Calculated properties

HSEsol run on Zn2SSe (P3m1), neutral S vacancy (site 1 of 3), 48-atom cell finished: theoretical widest gap near the Fermi level = 2.025 eV, theoretical gap between filled and empty levels = 2.025 eV
LDA run on Sc2O3 (R-3c) finished: bulk modulus = 200 GPa; vs measured: Sc2O3 (Ia-3): bulk modulus = 189 GPa (powder, equation of state)
PBEsol run on MoPtNi (Imm2) finished: energy of formation = -0.27 eV/atom
HSE03 run on ordered Ca3Sn0.5Ge0.5O (Fm-3m, cubic), Sb on the Ge site, substituted fraction x = 1/4 finished: net spin moment of the cell = 1 μB, largest spin moment on one atom = 0.028 μB
LDA run on Sn2GeSe6, two-dimensional structure finished: electron affinity = 5.76 eV
PBEsol run on ordered Sb2Se1.5Te1.5 (C2/m, monoclinic) (remark: doubtful: it includes the strain energy of another functional's geometry) finished: energy of formation = -0.17 eV/atom
PBE run on ordered GaP0.5As0.5(11-20) surface (P3m1, trigonal), 5.9-Å-thick slab (remark: doubtful: it includes the strain energy of another functional's geometry) finished: surface energy = 0.57 J/m2
r2SCAN run on GeSi3 (P3m1), In substituting for Si (site 8 of 12), 1 in 48 (remark: doubtful: the moment doesn't fit the electron count, so bands are partly filled on this k-mesh) finished: net spin moment of the cell = 0.556 μB, largest spin moment on one atom = 0.044 μB
PBEsol run on Mg2TiGeO6 (R3, rhombohedral), neutral Mg-on-Ge antisite defect, 40 atoms per supercell, pure elements as reference (remark: doubtful) finished: defect formation energy = 2.40 eV
PBEsol run on ordered Sc0.5Al0.5N(11-20) surface (P3m1, trigonal), 10.0-Å-thick slab finished: surface energy = 1.53 J/m2
PBE run on ordered InSb0.5As0.5 (P-4m2, tetragonal), +2% biaxial strain in the (001) plane (remark: doubtful: the k-points may have missed a band edge, or a crossing of bands) finished: theoretical gap between filled and empty levels = 0.053 eV
LDA run on ordered In0.5Ga1.5O3 (Cm, monoclinic) finished: theoretical widest gap near the Fermi level = 1.778 eV, theoretical gap between filled and empty levels = 1.778 eV; vs measured: In0.5Ga1.5O3 (alloy, monoclinic beta-Ga2O3 type (dominant), C2/m): band gap = 4.55 eV (film)
PBEsol run on In3Ga3P3SbAs2 (Cm) finished: energy of mixing from InGaPAs and InGaPSb in the P1 structure = 18.89 meV/atom
r2SCAN run on ordered Ta0.25Nb0.75C(11-20) surface (R-3m, rhombohedral), 4.7-Å-thick slab (remark: doubtful: it includes the strain energy of another functional's geometry) finished: surface energy = 3.43 J/m2
PBEsol run on W2CrMoO12 (Pmm2, orthorhombic) finished: energy of formation = -1.95 eV/atom
PBE+D3(BJ) run on MgSn5O6 (Pmm2), sheet, 2 layers finished: theoretical band gap = 1.10 eV